Computed values

When ilmenite-type LiNbO3 in R-3 is calculated with HSE06@PBE, the theoretical smallest direct gap is 5.903 eV. When LiNbO3 (R3c) is measured, the smallest direct gap is 4.3 eV (single crystal, 298 K, direct transition).
When ZrTi3O8 in C222 (+1.5% biaxial strain in the (010) plane) is calculated with GFN1-xTB (tight binding), the theoretical smallest direct gap is 1.717 eV.
We ran HSE06@PBE on HfLi8O6 in R-3 and found that its theoretical smallest direct gap is 7.442 eV.
When ditantalum pentoxide (Ta2O5) in Pmmn is calculated with HSE06@PBE, the theoretical smallest direct gap is 4.626 eV. Experimentally, Ta2O5 (Amm2) has a band gap of 4.0 eV (powder, diffuse reflectance).
When lithium chloride (LiCl) in Fm-3m (cell parameters taken from LiBr) is calculated with r2SCAN+rVV10, the theoretical smallest direct gap is 6.192 eV. Experiment gives unstrained LiCl (rock salt, Fm-3m) a band gap of 9.4 eV (mostly low-temperature values).
When cubic zinc monoselenide ((110) biaxial strain, ε = -2.25%) is calculated with GW (G0W0 from PBE), the theoretical smallest direct gap is 2.362 eV. Experiment gives unstrained ZnSe (zincblende, F-43m) a band gap of 2.67 eV.
We ran GLLB-SC on GeHfO4 in Cmmm (on the lattice of GeTiO4) and found that its theoretical smallest direct gap is 4.269 eV.
We ran DFT (PBEsol) on a two-dimensional (2D) nanosheet of BiSbSe2Te and found that its theoretical smallest direct gap is 1.161 eV.
We ran GW (G0W0 from PBE) on ordered Mg0.75Zn0.25O in C2/m ((001) biaxial strain, ε = -3.6%) and found that its theoretical smallest direct gap is 6.238 eV.
We ran HSE06 hybrid DFT on magnesium germanium nitride (MgGeN2) in P3m1 and found that its theoretical smallest direct gap is 1.283 eV. As measured, MgGeN2 (Pna21) has a band gap of 4.28 eV (film, optical transmittance).
We ran GLLB-SC on Bi2SeTe2 in R3m and found that its theoretical smallest direct gap is 0.852 eV. In experiments on Bi2SeTe2 (kawazulite, rhombohedral tetradymite-type, R-3m), the band gap is 0.28 eV (295 K, infrared transmission).
We ran rev-vdW-DF2 on CdCl4Sn in C2/m (cell parameters taken from PbSnCl4) and found that its theoretical smallest direct gap is 2.921 eV.
When half-Heusler titanium cobalt antimonide ((111) biaxial strain, ε = -1.2%) is calculated with PBE0, the theoretical smallest direct gap is 3.129 eV.
When Be2C in Fm-3m (+1.5% uniaxial strain along [110]) is calculated with PBEsol+D3, the theoretical smallest direct gap is 3.996 eV.
When alpha-trigermanium tetranitride is calculated with PBEsol+D3, the theoretical smallest direct gap is 2.320 eV.
We ran PBE0@PBE on GaAl2As3 in P3m1 and found that its theoretical smallest direct gap is 2.330 eV.
When a two-dimensional (2D) nanosheet of Bi2STe2 (uniaxial strain of +3.6% parallel to the shortest primitive vector) is calculated with r2SCAN meta-GGA, the theoretical smallest direct gap is 1.261 eV.
When α-PbO2-type tin(IV) oxide (under uniaxial strain of -2.25% in the [100] direction, other dimensions fixed) is calculated with HSE03, the theoretical smallest direct gap is 3.106 eV. In the lab, SnO2 (Pbcn) shows a band gap of 3.74 eV (film, optical transmission).
We ran DFT (PBEsol) on InGaPAs in Cm (remark: doubtful: the gap is so narrow that the bands may be crossed or inverted) and found that its theoretical smallest direct gap is 0.121 eV.
We ran HSE06@PBE on beryllium difluoride (BeF2) in P6_222 and found that its theoretical smallest direct gap is 10.36 eV.
When AsCuS2 in P3m1 is calculated with GW (G0W0 from PBE), the theoretical smallest direct gap is 0.968 eV.
When Cu2GaInSe4 in I-4 ((001) biaxial strain, ε = -2.4%) is calculated with PBE0, the theoretical smallest direct gap is 1.644 eV.
When ordered WSe1.5S0.5 in Cm is calculated with HSE06@PBE, the theoretical smallest direct gap is 1.834 eV.
We ran HSE06@PBE on AlGa5P6 in Cm and found that its theoretical smallest direct gap is 2.237 eV.
We ran HSEsol on rutile nickelous fluoride in P4_2/mnm and found that its theoretical smallest direct gap is 5.727 eV and its largest spin moment on one atom is 1.771 μB. As measured, NiF2 (P42/mnm) has a band gap of 9.0 eV and an ordered moment of 2 μB (tetragonal, for Ni, 23 K).
We ran HSE06@PBE on CaIn2P2 in P6_3/mmc and found that its theoretical smallest direct gap is 1.343 eV.
We ran DFT (PBE) on ordered AlAs0.25Sb0.75 in P3m1 and found that its theoretical smallest direct gap is 0.224 eV.
We ran DFT-LDA on ordered Sn0.25Si0.75O2 in Cmmm and found that its theoretical smallest direct gap is 3.651 eV.
We ran HSE06 hybrid DFT on CaHf2O6Sr in I-42m and found that its theoretical smallest direct gap is 5.783 eV.
When AlN in P-6m2 is calculated with DFT (PBEsol) (remark: doubtful: the gap is so narrow that the bands may be crossed or inverted), the theoretical smallest direct gap is 1.488 eV. Experimentally, AlN (F-43m) has a smallest direct gap of 5.93 eV (film, spectroscopic ellipsometry).
When GaPRu2 in P2_1 (under uniaxial strain of -3% in the [001] direction, other dimensions fixed) is calculated with DFT (PBEsol) (remark: doubtful: the gap is so narrow that the bands may be crossed or inverted), the theoretical smallest direct gap is 0.171 eV.
We ran HSE03 on titanium(IV) oxide (TiO2) in P6_222 and found that its theoretical smallest direct gap is 4.898 eV. Experimentally, TiO2 (anatase, I41/amd) has a smallest direct gap of 3.5 eV.